{"formula": "Ba1 Cd1 Te2", "sg": "P3m1", "xc": "r²SCAN+rVV10", "average volume per atom [Å3/atom]": 39.5}
{"formula": "Chevrel-phase Mo3S4", "xc": "r²SCAN+rVV10", "average volume per atom [Å3/atom]": 19.0, "experiment": "volume = 18.99 Å³/atom (diffraction)"}
{"formula": "Li4 Mg1 N20 Zr15", "sg": "P4/m", "xc": "r²SCAN", "average volume per atom [Å3/atom]": 11.5}
{"formula": "Sc3MgZr4VTc15", "sg": "P3m1", "xc": "PBEsol", "average volume per atom [Å3/atom]": 16.4}
{"formula": "ZnAl3ON3", "sg": "P3m1", "xc": "r²SCAN", "average volume per atom [Å3/atom]": 10.7}
{"formula": "As4 Ga4 S1 Zn1", "sg": "R3m", "xc": "r²SCAN", "average volume per atom [Å3/atom]": 22.2}
{"formula": "F1 O4 Pb1 Re1", "sg": "P-1", "xc": "r²SCAN+rVV10", "average volume per atom [Å3/atom]": 15.9}
{"formula": "Pt1 Sb2 Se5", "sg": "R-3m", "xc": "HSEsol", "average volume per atom [Å3/atom]": 24.7}
{"formula": "S3 Y2", "sg": "C2/m", "xc": "r²SCAN", "average volume per atom [Å3/atom]": 26.2, "experiment": "S3 Y2 (P21/m): volume = 23.57 Å³/atom (293 K, diffraction)"}
{"formula": "Cd2SnGeP4", "sg": "I-4", "xc": "r²SCAN", "average volume per atom [Å3/atom]": 24.0}
{"formula": "B1 Er1 O3", "sg": "R-3c", "xc": "r²SCAN", "average volume per atom [Å3/atom]": 11.5, "experiment": "B1 Er1 O3 (C2/c): volume = 10.79 Å³/atom (293 K, diffraction)"}
{"formula": "Ge1 Li3 Mg1 P3", "sg": "Cc", "xc": "r²SCANh", "average volume per atom [Å3/atom]": 18.2}
{"formula": "Li2CdTe2", "sg": "P3m1", "xc": "r²SCAN+rVV10", "average volume per atom [Å3/atom]": 26.1}
{"formula": "Dy1 In1 O3", "sg": "R-3", "xc": "r²SCAN", "average volume per atom [Å3/atom]": 13.6}
{"formula": "calcite-type InBO3", "sg": "R-3c", "xc": "r²SCAN+rVV10", "average volume per atom [Å3/atom]": 10.4, "experiment": "volume = 10.36 Å³/atom (296 K, diffraction)"}
{"formula": "Ag1 Al1 Na2 Sb2", "sg": "P-4m2", "xc": "PBEsol", "average volume per atom [Å3/atom]": 24.5}